How well do first-principles methods describe PbCl2-type SnCl2?

### Formation energy
| source | value | notes |
|---|---|---|
| PBE | -1.047 eV/atom | calculated |
| PBE+D3 | -1.152 eV/atom | calculated |
| PBE0 | -1.033 eV/atom | calculated |
| rev-vdW-DF2 | -1.193 eV/atom | calculated |
| PBEsol | -1.055 eV/atom | calculated |
| r2SCAN | -1.143 eV/atom | calculated |
| SCAN | -1.134 eV/atom | calculated |
| MS2 | -1.099 eV/atom | calculated |
| HSE06 | -1.029 eV/atom | calculated |
| r2SCAN+rVV10, corrected for spin-orbit coupling | -1.208 eV/atom | calculated |
| r2SCAN+D3 | -1.203 eV/atom | calculated |
| r2SCANh | -1.128 eV/atom | calculated |
| r2SCAN, corrected for spin-orbit coupling | -1.132 eV/atom | calculated |
| LDA | -1.194 eV/atom | calculated |
| experiment | -331 kJ/mol, or -1.14 eV/atom | formation enthalpy, orthorhombic |
| experiment | -325.1 kJ/mol, or -1.123 eV/atom | formation enthalpy, 298 K, tabulated standard enthalpy of formation |

### Density
| source | value | notes |
|---|---|---|
| PBEsol | 4.153 g/cm³ | calculated |
| rVV10 | 3.976 g/cm³ | calculated |
| r2SCAN+rVV10 | 4.01 g/cm³ | calculated |
| optB86b-vdW | 4.06 g/cm³ | calculated |
| rev-vdW-DF2 | 4.055 g/cm³ | calculated |
| experiment | 3.95 g/cm³ | orthorhombic, 298 K |
| experiment | 3.951 g/cm³ | - |

### Volume
| source | value | notes |
|---|---|---|
| PET-MAD (a learned potential that was trained on r2SCAN), at its own relaxed structure and not DFT's | 27.74 Å³/atom | calculated |
| rev-vdW-DF2 | 26.1 Å³/atom | calculated |
| r2SCAN | 27.8 Å³/atom | calculated |
| LDA | 23.86 Å³/atom | calculated |
| PBE | 30.85 Å³/atom | calculated |
| MACE-MPA-0 (a learned potential that was trained on PBE), at its own relaxed structure and not DFT's | 30.85 Å³/atom | calculated |
| r2SCAN+D3 | 26.61 Å³/atom | calculated |
| HSE06 | 29.66 Å³/atom | calculated |
| PBE0 | 29.96 Å³/atom | calculated |
| r2SCAN+D4 | 26.9 Å³/atom | calculated |
| vdW-DF-cx | 25.38 Å³/atom | calculated |
| PBEsol | 25.58 Å³/atom | calculated |
| LAK | 28.36 Å³/atom | calculated |
| optB86b-vdW | 25.87 Å³/atom | calculated |
| experiment | 26.49 Å³/atom | diffraction |